Computed values

Q: What does DFT-r2SCAN give for NbOsP (Pnma)?
A: The calculated electronic band gap is 0.00 eV.

Q: What does DFT-r2SCAN give for Na2HfS3 (C2/m)?
A: The calculated electronic band gap is 2.46 eV.

Q: What does DFT-HSE06 give for LiAsF6 (R-3)?
A: The calculated electronic band gap is 8.41 eV.

Task: estimate the r2SCAN+U result for Sr2CoMnO6 (Fm-3m).
Answer: calculated electronic band gap 0.00 eV

Task: estimate the DFT-r2SCAN result for copper(I) fluoride (P3_121).
Answer: calculated electronic band gap 0.59 eV

Task: estimate the r2SCAN+rVV10 result for TlSn2I5 (I4/mcm).
Answer: calculated electronic band gap 1.55 eV
As measured, it has a band gap of 2.14 eV.

Task: estimate the DFT-PBE result for KTh2Te6 (Amm2).
Answer: calculated electronic band gap 0.00 eV

Task: estimate the DFT-r2SCAN result for lanthanum nitride (R3m).
Answer: calculated electronic band gap 1.06 eV

Q: What does DFT-HSE06 give for TlZnAsS3 (Cmce)?
A: The calculated electronic band gap is 2.58 eV.

Q: What does DFT-HSE06 give for Na2SnS3 (C2/m)?
A: The calculated electronic band gap is 2.60 eV.

Task: estimate the DFT-r2SCAN result for GaHf2N3 (R-3m).
Answer: calculated electronic band gap 0.00 eV

Task: estimate the DFT-HSE06 result for ZrPdGe (Pnma).
Answer: calculated electronic band gap 0.00 eV

Task: estimate the DFT-r2SCAN result for HfAu3 (P6_3/mmc).
Answer: calculated electronic band gap 0.00 eV

Q: What does GW (G0W0 from r2SCAN) give for rhombohedral aluminum carbide (start: r²SCAN)?
A: The calculated electronic band gap is 2.40 eV.
Measurements on it find a band gap of 2.3 eV (single crystal, optical absorption).

Task: estimate the DFT-r2SCAN result for Y2O2(TeO3) (P21/m).
Answer: calculated electronic band gap 4.37 eV

Q: What does DFT-HSE06 give for Li2PdO2 (Immm)?
A: The calculated electronic band gap is 3.20 eV.

Q: What does DFT-HSE06 give for Na2PO3 (C2/m)?
A: The calculated electronic band gap is 6.10 eV.

Task: estimate the DD-r2SCANH with spin-orbit coupling result for alpha-barium pyrophosphate.
Answer: calculated electronic band gap 9.18 eV

Q: What does DFT-r2SCAN give for Mg2Ni5CuB (P4/mmm)?
A: The calculated electronic band gap is 0.00 eV.

Task: estimate the DFT-HSE06 result for MgSn2O5 (Cmcm).
Answer: calculated electronic band gap 3.65 eV

Q: What does DFT-r2SCAN give for Ga11As9Te2 (P3m1)?
A: The calculated electronic band gap is 0.13 eV.

Q: What does DFT-HSE06 give for CsCu2NbTe4 (Ama2)?
A: The calculated electronic band gap is 1.66 eV.

Q: What does DFT-HSE06 give for lithium tetrahydroberyllate (Fd-3m)?
A: The calculated electronic band gap is 5.03 eV.

Task: estimate the DFT-HSE06 result for PdP2O6 (Pmna).
Answer: calculated electronic band gap 3.99 eV